titanium dioxide [P3_221, no. 154] by DFT (PBEsol) -> theoretical density 2.245 g/cc, ⟨dNN⟩ 1.808 Å, unit cell dimension a 5.712 Å, cell parameter along the c axis 6.273 Å, avg. NN distance at the Ti site (4 neighbors) 1.808 Å; vs measured: TiO2 (tetragonal): density = 4.25 g/cm³ (theoretical (fully dense))
ScCu2GaO4 [P2/m, no. 10] by DFT (PBE) -> theoretical density 5.159 g/cc, ⟨dNN⟩ 1.909 Å, unit cell dimension a 5.445 Å, cell parameter along the b axis 3.142 Å, cell parameter along the c axis 6.031 Å, β (conventional cell) 107.5 degrees
Cu2Nb4O11 [C2/m, no. 12] by DFT (PBEsol) -> theoretical density 4.816 g/cc, ⟨dNN⟩ 1.873 Å, unit cell dimension a 16.05 Å, cell parameter along the b axis 3.719 Å, cell parameter along the c axis 7.820 Å, β (conventional cell) 94.57 degrees
copper aluminum disulfide [Amm2, no. 38] by rev-vdW-DF2 -> theoretical density 3.676 g/cc, ⟨dNN⟩ 2.352 Å, unit cell dimension a 3.356 Å, cell parameter along the b axis 3.347 Å, cell parameter along the c axis 12.44 Å, avg. NN distance at the S site (5 neighbors) 2.464 Å; vs measured: CuAlS2 (I-42d): density = 3.45 g/cm³
HfZrV4N6 [C2/m] by DFT (PBEsol) -> theoretical density 8.002 g/cc, ⟨dNN⟩ 2.031 Å, unit cell dimension a 9.589 Å, cell parameter along the b axis 4.253 Å, cell parameter along the c axis 5.979 Å, β (conventional cell) 108.4 degrees
rhombohedral molybdenum disulfide by rev-vdW-DF2 -> theoretical density 4.964 g/cc, ⟨dNN⟩ 2.410 Å, unit cell dimension a 3.171 Å, cell parameter along the c axis 18.45 Å, avg. NN distance at the S site (3 neighbors) 2.410 Å; vs measured: density = 5.0098 g/cm³ (3R, single crystal), a = 3.165 Å (3R)
WMoRuCo [Pmmm, no. 47] by DFT (PBEsol) -> theoretical density 13.46 g/cc, ⟨dNN⟩ 2.663 Å, unit cell dimension a 3.730 Å, cell parameter along the b axis 3.801 Å, cell parameter along the c axis 3.825 Å, avg. NN distance at the W site (12 neighbors) 2.677 Å
TlBGaAl2As5 [R3m, no. 160] by DFT (PBEsol) -> theoretical density 5.326 g/cc, ⟨dNN⟩ 2.370 Å, unit cell dimension a 3.952 Å, cell parameter along the c axis 49.34 Å, avg. NN distance at the Tl site (4 neighbors) 2.604 Å
Ge2Sn [P3m1, no. 156] by r2SCAN meta-GGA -> theoretical density 5.444 g/cc, ⟨dNN⟩ 2.554 Å, unit cell dimension a 4.233 Å, cell parameter along the c axis 10.38 Å, avg. NN distance at the Sn site (4 neighbors) 2.624 Å
KBiO2 [P4mm, no. 99] by PBE+D3(BJ) -> theoretical density 6.617 g/cc, ⟨dNN⟩ 2.333 Å, unit cell dimension a 4.260 Å, avg. NN distance at the K site (4 neighbors) 2.643 Å
aluminum niobate [P-4m2, no. 115] by DFT (PBE) -> theoretical density 5.062 g/cc, ⟨dNN⟩ 1.909 Å, unit cell dimension a 3.402 Å, cell parameter along the c axis 5.213 Å, avg. NN distance at the Al site (4 neighbors) 1.910 Å
CoCaCr4O8 [F-43m, no. 216] by r2SCAN meta-GGA (remark: not the ground state) -> theoretical density 4.643 g/cc, ⟨dNN⟩ 2.000 Å, unit cell dimension a 8.537 Å, avg. NN distance at the Ca site (4 neighbors) 2.136 Å
W4Cu3 [Fmm2, no. 42] by DFT (PBE) -> theoretical density 15.07 g/cc, ⟨dNN⟩ 2.607 Å, unit cell dimension a 3.245 Å, cell parameter along the b axis 4.250 Å, cell parameter along the c axis 29.60 Å, avg. NN distance at the Cu site (14 neighbors) 2.808 Å
ScIn2P2Sb [P-6m2, no. 187] by PBE+D3(BJ) -> theoretical density 4.391 g/cc, ⟨dNN⟩ 2.671 Å, unit cell dimension a 4.611 Å, cell parameter along the c axis 9.410 Å, avg. NN distance at the Sb site (5 neighbors) 2.809 Å
stishovite (SiO2) [P42/mnm] by DFT (PBE) -> theoretical density 4.133 g/cc, ⟨dNN⟩ 1.775 Å, unit cell dimension a 4.234 Å, cell parameter along the c axis 2.693 Å, closest interatomic contact involving silicon 1.775 Å; vs measured: density = 4.29 g/cm³ (stishovite (rutile structure), 298 K), a = 4.179, c = 2.665 Å (stishovite, 298 K, X-ray diffraction)
lanthanum niobate [P-4m2, no. 115] by r2SCAN meta-GGA -> theoretical density 6.507 g/cc, ⟨dNN⟩ 2.154 Å, unit cell dimension a 3.619 Å, cell parameter along the c axis 5.763 Å, avg. NN distance at the La site (4 neighbors) 2.285 Å; vs measured: LaNbO4 (monoclinic, C2/c): density = 5.906 g/cm³ (powder, X-ray density, XRD unit cell)
ZnPbPAs [I2_12_12_1, no. 24] by DFT (PBE) -> theoretical density 6.008 g/cc, ⟨dNN⟩ 2.494 Å, unit cell dimension a 5.888 Å, cell parameter along the b axis 5.919 Å, cell parameter along the c axis 12.01 Å, avg. NN distance at the Pb site (4 neighbors) 2.706 Å
PbSn4S5 [I4/mmm, no. 139] by r2SCAN meta-GGA -> theoretical density 5.580 g/cc, ⟨dNN⟩ 2.809 Å, unit cell dimension a 4.133 Å, cell parameter along the c axis 29.36 Å, avg. NN distance at the S site (6 neighbors) 2.927 Å; vs measured: PbSn4S5 (montesite): density = 5.66 g/cm³ (natural, massive; species status uncertain)
Nb3WCo12 [P4/mmm] by DFT (PBE) -> theoretical density 10.24 g/cc, ⟨dNN⟩ 2.537 Å, unit cell dimension a 7.242 Å, cell parameter along the c axis 3.618 Å, avg. NN distance at the W site (12 neighbors) 2.533 Å
VNbCSi [R3m, no. 160] by DFT (PBE) -> theoretical density 5.872 g/cc, ⟨dNN⟩ 2.227 Å, unit cell dimension a 3.043 Å, cell parameter along the c axis 19.46 Å, avg. NN distance at the V site (3 neighbors) 2.033 Å
Ga3PSb2 [Imm2, no. 44] by DFT (PBEsol) -> theoretical density 5.268 g/cc, ⟨dNN⟩ 2.456 Å, unit cell dimension a 4.159 Å, cell parameter along the b axis 12.47 Å, cell parameter along the c axis 5.878 Å, avg. NN distance at the Sb site (4 neighbors) 2.628 Å
KMgLaMoO6 [F-43m] by DFT (PBE) -> theoretical density 5.220 g/cc, ⟨dNN⟩ 2.112 Å, unit cell dimension a 7.946 Å, avg. NN distance at the Mo site (6 neighbors) 1.922 Å
Ba2Hf7S16 [R-3, no. 148] by DFT (PBEsol) -> theoretical density 6.124 g/cc, ⟨dNN⟩ 2.567 Å, unit cell dimension a 7.816 Å, cell parameter along the c axis 31.32 Å, average first-shell bond length around the S site 2.844 Å
zinc arsenide [P4_2/nmc, no. 137] by r2SCAN meta-GGA -> theoretical density 5.663 g/cc, ⟨dNN⟩ 2.441 Å, unit cell dimension a 8.322 Å, cell parameter along the c axis 11.72 Å, average first-shell bond length around the As site 2.499 Å; vs measured: density = 5.578 g/cm³ (D5_9, tetragonal), a = 8.34 Å (tP40)
ordered Mg0.5Zn0.5O [P3m1, no. 156] by DFT (PBE) -> theoretical density 4.114 g/cc, ⟨dNN⟩ 1.996 Å, unit cell dimension a 3.300 Å, cell parameter along the c axis 5.208 Å, avg. NN distance at the Mg site (4 neighbors) 1.990 Å
Li2AuGa [F-43m, no. 216] by DFT (PBEsol) -> theoretical density 8.055 g/cc, ⟨dNN⟩ 2.658 Å, unit cell dimension a 6.139 Å, avg. NN distance at the Ga site (8 neighbors) 2.658 Å; vs measured: a = 6.188 Å (diffraction)
Sn2ZnSeTe2 [P3m1, no. 156] by DFT (PBE) -> theoretical density 5.734 g/cc, ⟨dNN⟩ 2.836 Å, unit cell dimension a 4.326 Å, cell parameter along the c axis 11.38 Å, avg. NN distance at the Zn site (6 neighbors) 3.059 Å
C15 MgZn2 by DFT (PBEsol) -> theoretical density 5.380 g/cc, ⟨dNN⟩ 2.715 Å, unit cell dimension a 7.261 Å, avg. NN distance at the Zn site (6 neighbors) 2.567 Å; vs measured: MgZn2 (η', distorted Ni2In (B8_2) type, P21/m): density = 4.34 g/cm³ (density from lattice constants, precipitate in Al-Zn-Mg alloy, electron diffraction)
Sn2GeC [P3m1, no. 156] by DFT-LDA -> theoretical density 6.324 g/cc, ⟨dNN⟩ 2.299 Å, unit cell dimension a 3.850 Å, cell parameter along the c axis 6.589 Å, average first-shell bond length around the Sn site 2.274 Å
PdPt2Ni3Si6 [P4mm] by DFT (PBEsol) -> theoretical density 9.022 g/cc, ⟨dNN⟩ 2.347 Å, unit cell dimension a 3.274 Å, cell parameter along the c axis 14.44 Å, avg. NN distance at the Pd site (6 neighbors) 2.506 Å
CaAl2TiO6 [R32, no. 155] by r2SCAN meta-GGA -> theoretical density 4.104 g/cc, ⟨dNN⟩ 1.891 Å, unit cell dimension a 5.132 Å, cell parameter along the c axis 12.66 Å, avg. NN distance at the Ca site (3 neighbors) 2.194 Å
Ga4TeSeS2 [P3m1] by PBE+D3(BJ) (remark: doubtful) -> theoretical density 4.694 g/cc